DFT results

Within LDA, Va_Se[0] (site 1 of 3) in ordered In0.5Ga0.5S0.25Se0.75 [P3m1] (biaxially strained by +1% in the (0001) plane (ordered-cell indices), supercell of 32 atoms, chemical potentials of the pure elements) (remark: doubtful: it includes the strain energy of another functional's geometry) is found to have a formation energy E_f of 2.2 eV.

Within LDA, a two-dimensional (2D) nanosheet of ordered GeS0.5Se0.5 [P2_1/m] (1L) (remark: doubtful) is found to have an ionization energy of 4.8 eV. When GeS0.5Se0.5 (alloy, Pnma) is measured, the ionisation energy is 5.6 eV (XPS).

Within r2SCAN, N_O (3-fold site) in M'-type yttrium orthotantalate (1 in every 16 substituted) is found to have a calculated width of the largest electronic gap close to EF of 2.556 eV and a calculated energy gap between occupied and unoccupied states of 1.210 eV. Experiment gives YTaO4 (P2/c) an optical gap of 5.1 eV (at an unstated temperature, from absorption and luminescence, on a powder).

The (010) surface of PtPdGeSi [Pmc21] (12.2 Å film) was studied in MS2, where its workfunction equals 4.3 eV.

Within PBEsol+D3(BJ), the theta-Al2Cu (1 0 0) surface (film thickness 6.1 Å) is found to have a calculated band gap Eg of 0.0 eV. Measurements on bulk Al2Cu (Al2Cu type, I4/mcm) find a band gap of 0 eV (a metal, no gap).

A sheet of FeNbSe4 [Cm] (1 layer) was studied in PBE+D3(BJ), where its heat of formation equals -0.5 eV per atom.

Within r2SCAN, PdSeS [P213] is found to have a calculated band gap Eg of 0.0 eV. When PdSeS (alloy, Pbca) is measured, the band gap is 0.65 eV.

Within PBE+D3(BJ), the Al2AsBi (11-20) surface [R3m] (film thickness 4.2 Å) is found to have an ionization energy of 5.0 eV.

IrPtSi2 [P21/m] was studied in PET-OMat-S (machine-learned potential), where its bulk modulus equals 197 GPa.

Within PET-OMat-S (machine-learned potential), LaCo2Ge2 [I4/mmm] is found to have an atomic volume of 17 Å³/atom.

the GeSiTa (0001) surface [P3_212] (film thickness 4.4 Å) was studied in PBE (remark: doubtful: it includes the strain energy of another functional's geometry), where its surface energy equals 1.8 J m⁻².

Within LDA, the (0001) surface of hcp Rh [P63/mmc] (8.7 Å film) is found to have an average DOS within approximately ±0.2 eV of the Fermi level of 1.886 states/eV per atom.

Ga_Si in ordered MgSn0.5Si0.5N2 [C2] (1 in every 4 substituted) was studied in MACE-MPA-0+D3(BJ) (machine-learned potential), where its substitution energy equals 3.3 eV.

Ta_Ti in ordered Zr0.5Ti0.5O2 [I-4m2] (-1% biaxial strain in the (001) plane, 1/5 doping) was studied in LDA, where its substitution energy equals 0.8 eV.

Within PBEsol, the ordered Zr0.5Hf0.5Se2 (1 0 0) surface [I-4m2] (film thickness 10.5 Å) is found to have an electron affinity (EA) of 5.3 eV.

The (001) surface of rock-salt NaCl [Fm-3m] (11.2 Å film) was studied in vdW-DF-cx, where its calculated min. direct gap equals 5.299 eV. As measured, bulk NaCl (rock-salt, Fm-3m) has a band gap of 8.5 eV (approximate).

the ordered chalcopyrite zinc tin diphosphide (1 1 0) surface (film thickness 8.0 Å) was studied in PBEsol, where its average nearest-neighbor distance equals 2.376 Å, its geometric slab thickness excluding atomic radii equals 6.455 Å and its min. internuclear distance equals 2.310 Å.

Within LDA, P_Sn (next to 1 Ge and 3 Sn) in ordered Sn0.25Ge0.75 [P3m1] (x_P = 16.7%) is found to have an average DOS within approximately ±0.4 eV of the Fermi level of 0.172 states/eV per atom.

Within rSCAN, Si_Ga in ordered Ga0.5In0.5Sb [P3m1] (x_Si = 25%) is found to have an average DOS within approximately ±0.4 eV of the Fermi level of 0.182 states/eV per atom.

Va_Pb[0] (next to 4 S and 2 Te) in Pb3STe2 [I4/mmm] (30-atom supercell, referenced to the pure elements) was studied in PBE (remark: doubtful: it includes the strain energy of another functional's geometry), where its formation energy E_f equals 1.3 eV.

Ga substituting for Ge in Ti4Si3Ge [Fmmm] (1 in 4) was studied in WC, where its average DOS within approximately ±0.4 eV of the Fermi level equals 0.625 states/eV per atom.

Within PBE+D3(BJ), a sheet of Bi5SbSeTe8 [Cm] (2 layers) is found to have an electron affinity (EA) of 4.5 eV.

Within PET-MAD-S 1.6 (machine-learned potential), Al2CuTi [P4/mmm] is found to have a heat of formation of -0.4 eV per atom.

the CaSiSr (0 1 0) surface [Pnma] (film thickness 7.3 Å) was studied in PBEsol, where its ionization energy equals 3.0 eV.

the zinc-blende indium monoantimonide (1 1 0) surface (film thickness 6.9 Å) was studied in PBE, where its ionization energy equals 4.5 eV. In experiments on it, the ionisation energy is 4.84 eV (single crystal, (110) face, 1x1 surface).

A two-dimensional (2D) nanosheet of B4N3P [R-3m] (number of layers: 3) was studied in LDA, where its energy of cleavage equals 0.2 J m⁻².

A two-dimensional (2D) nanosheet of lead dibromide [Pnma] (number of layers: 3) was studied in rev-vdW-DF2, where its average nearest-neighbor distance equals 3.048 Å, its thickness t measured between outermost atomic centres equals 16.58 Å and its mean interlayer distance equals 6.585 Å.

CGe6Si [P3m1] was studied in r2SCAN, where its average DOS within approximately ±0.4 eV of the Fermi level equals 0.084 states/eV per atom.

inverse Heusler Mn2CoAl [F-43m] was studied in PBE+D2 (remark: doubtful), where its maximum site-projected spin moment equals 2.400 μB.

Within PBEsol, Pb_Sn in O6RuSnSr2 [I4/m] (1 in every 4 substituted) is found to have an average DOS within approximately ±0.4 eV of the Fermi level of 0.333 states/eV per atom, a spin polarisation near the Fermi level of -69.72 %, a net magnetic moment of the simulation cell (spin only) of 8.027 μB and a maximum site-projected spin moment of 1.051 μB.

Va_Si[0] in CaF2-type nickel disilicide (Ni-rich limit, 24-atom supercell) was studied in PBE, where its formation energy E_f equals 0.3 eV.

Within PBE, SnSiGe2 [I212121] (remark: doubtful: it includes the strain energy of another functional's geometry) is found to have a formation energy referenced to the P-4m2 phases of SiGe3 and Sn3Si of 18.80 meV atom⁻¹.